{"formula": "GeIrNi7Si7", "sg": "Pm", "case": "Au atom occupying a Ni lattice site (AuNi) (site 7 of 7), substitution level 1/14", "xc": "HSE06", "substitution energy [eV]": 1.65}
{"formula": "ordered ZrBr2.5Cl0.5", "sg": "Amm2", "case": "neutral interstitial Zr (Zr_{i}), 32-atom supercell, referenced to the pure elements", "xc": "LDA", "remark": "doubtful: it includes the strain energy of another functional's geometry", "defect formation energy [eV]": 1.64}
{"formula": "Zr3Ni2Si4", "sg": "C2/m", "case": "(010) surface, 7.8 Å film", "xc": "PBEsol", "DOS near EF (about ±0.2 eV) [states/eV per atom]": 0.509}
{"formula": "Ni5Pt3Si4", "sg": "I-42m", "xc": "PBEsol", "longitudinal wave speed cL in a polycrystal [km/s]": 5.095, "transverse acoustic velocity vT in polycrystalline form [km/s]": 2.190, "Debye temperature from elastic constants [K]": 310.7}
{"formula": "Se6TeZn7", "sg": "Imm2", "case": "neutral Cu at an interstitial site (Cu_{i}), 28-atom supercell, referenced to the pure elements", "xc": "PBEsol", "defect formation energy [eV]": 2.31}
{"formula": "HfS2Se2Ta", "sg": "C2/m", "case": "two-dimensional crystal, thickness of 2 layers", "xc": "HSE06+D3(BJ)", "DOS near EF (about ±0.2 eV) [states/eV per atom]": 0.332}
{"formula": "ZnV2O4", "sg": "I41/amd", "case": "Cu substituting for Zn, 1 in 4", "xc": "r²SCAN", "remark": "not the ground state", "cell length a [Å]": 5.909, "lattice parameter c [Å]": 8.373, "⟨d⟩ from the doped site to its 4 NNs [Å]": 1.984, "ΔV/V (per-atom volumes) [%]": -0.484}
{"formula": "Al4CuLa2Pd3", "sg": "P-4m2", "case": "Ni atom occupying a Cu lattice site (NiCu), substitution level 1/4", "xc": "BEEF-vdW", "remark": "doubtful: it includes the strain energy of another functional's geometry", "substitution energy [eV]": -0.37}
{"formula": "CrIr5", "sg": "Amm2", "case": "neutral missing Cr atom (VCr), 36 atoms/cell", "xc": "r²SCAN", "mean radial shift ⟨Δr⟩ of the defect's first neighbours (negative if inward) [Å]": 0.002, "largest host-atom relaxation distance [Å]": 0.038}
{"formula": "Nb2BAs", "sg": "P63/mmc", "xc": "SevenNet-0 (machine-learned potential)", "minimum optical phonon frequency ω_min at the Γ point (imaginary modes negative) [cm^-1]": 61.10}
{"formula": "CsH5O8P2", "sg": "P-1", "case": "neutral missing O atom (VO) (site 8 of 8), 32 atoms/cell", "xc": "r2SCAN50", "computed widest gap in the density of states around EF [eV]": 10.97, "computed highest occupied to lowest unoccupied eigenvalue gap [eV]": 10.97}
{"formula": "BaCu2Se2", "sg": "P-3m1", "xc": "PBEsol", "volume per atom [Å^3/atom]": 21.8, "experiment": "BaCu2Se2 (Pnma): volume = 21.75 Å³/atom (diffraction)"}
{"formula": "CuRb2S4V", "sg": "Fddd", "case": "Mo atom occupying a vanadium lattice site (Mo_{V}), substitution level 1/4", "xc": "r²SCAN", "cell length a [Å]": 5.441, "b-axis lattice constant [Å]": 13.51, "lattice parameter c [Å]": 23.62, "⟨d⟩ from the doped site to its 4 NNs [Å]": 2.255, "ΔV/V (per-atom volumes) [%]": 0.911}
{"formula": "HfO4Zn2", "sg": "Imma", "case": "Sb atom occupying a Zn lattice site (SbZn) (4-fold site), substitution level 1/8", "xc": "r²SCAN", "substitution energy [eV]": 3.68}
{"formula": "CaClO2Y", "sg": "C2/m", "case": "(010) surface plane, 5.9 Å thick film", "xc": "HISS", "ionization energy [eV]": 6.54}
{"formula": "Nb3S4", "sg": "P63/m", "case": "Ta substituting for Nb, 1 in 12", "xc": "r²SCAN", "cell length a [Å]": 9.638, "lattice parameter c [Å]": 3.385, "⟨d⟩ from the doped site to its 8 NNs [Å]": 2.613, "ΔV/V (per-atom volumes) [%]": -0.075}
{"formula": "TiPt6Ga", "sg": "P4/mmm", "xc": "PBEsol", "DOS near EF (about ±0.4 eV) [states/eV per atom]": 0.486}
{"formula": "O3VZn", "sg": "Pnma", "xc": "r²SCAN", "cell length a [Å]": 5.085, "b-axis lattice constant [Å]": 7.437, "lattice parameter c [Å]": 5.056, "mass per unit volume [g/cm^3]": 5.708, "mean nearest-neighbour distance [Å]": 1.912, "separation of the closest pair of atoms [Å]": 1.862}
{"formula": "Cd3Mg2Se6Zn", "sg": "Cm", "xc": "r²SCAN", "cell length a [Å]": 15.66, "b-axis lattice constant [Å]": 4.236, "lattice parameter c [Å]": 10.11}
{"formula": "Sr2MgPd4Sb3", "sg": "P-4m2", "case": "neutral Sb vacancy (4-fold site), 30-atom cell", "xc": "r²SCAN", "remark": "doubtful: the cell's symmetry or starting geometry may have kept it from a lower structure", "DOS near EF (about ±0.4 eV) [states/eV per atom]": 0.488}
{"formula": "Hg3ZnS2Se2", "sg": "Pmm2", "case": "neutral Se vacancy, 32-atom cell", "xc": "PBEsol", "computed widest gap in the density of states around EF [eV]": 0.615, "computed highest occupied to lowest unoccupied eigenvalue gap [eV]": 0.615}
{"formula": "chrome carbide", "sg": "Cmcm", "case": "Si atom occupying a C lattice site (SiC) (6-fold site), substitution level 1/12", "xc": "r2SCAN+rVV10", "substitution energy [eV]": 3.95}
{"formula": "RhPt3Zn4", "sg": "P4/mmm", "case": "Pd substituting for Pt (site 2 of 3), 8.33% Pd", "xc": "r²SCAN", "cell length a [Å]": 4.275, "lattice parameter c [Å]": 6.057, "⟨d⟩ from the doped site to its 8 NNs [Å]": 2.597, "ΔV/V (per-atom volumes) [%]": -0.131}
{"formula": "BGa2P3", "sg": "P3m1", "xc": "HISS", "computed minimum direct band gap [eV]": 2.057}
{"formula": "Pd2Pt8Rh", "sg": "C2/m", "case": "(001) surface plane, 17.8 Å thick film", "xc": "HSE06", "remark": "doubtful: it includes the strain energy of another functional's geometry", "γ_surf [J m⁻²]": 1.86}
{"formula": "Ca3GeS4", "sg": "Pmm2", "case": "P substituting for S (next to 2 Ca and 4 Ge), 1 in 16", "xc": "MS2", "remark": "doubtful: it includes the strain energy of another functional's geometry", "substitution energy [eV]": 1.80}
{"formula": "PbZrO3", "sg": "Imma", "case": "Cu substituting for Pb, 1 in 8", "xc": "SevenNet-0 (machine-learned potential)", "substitution energy [eV]": 2.44}
{"formula": "BCa2FN2", "sg": "Pnma", "case": "(001) surface plane, 9.9 Å thick film", "xc": "HISS", "computed bandgap [eV]": 4.04}
{"formula": "hexagonal WSi2", "sg": "P6222", "case": "Fe substituting for W, 1 in 9", "xc": "r2SCAN+rVV10", "net μ_spin per cell [Bohr magnetons]": 2.031, "largest atomic spin magnetic moment [Bohr magnetons]": 2.077}
{"formula": "C3GeSi4", "sg": "Pmn21", "case": "(010) surface plane, 11.5 Å thick film", "xc": "PBEsol", "γ_surf [J m⁻²]": 1.24}
{"formula": "Sr4IrO6", "sg": "R-3c", "case": "Te substituting for Ir, 1 in 4", "xc": "r²SCAN", "remark": "doubtful", "substitution energy [eV]": -0.93}
{"formula": "HfTi2Se", "case": "(110) film, about 10 Å thick (on the ordered crystal's own axes)", "xc": "HISS", "remark": "doubtful: this k-mesh is coarse for a metal", "E_vac − EF [eV]": 3.23}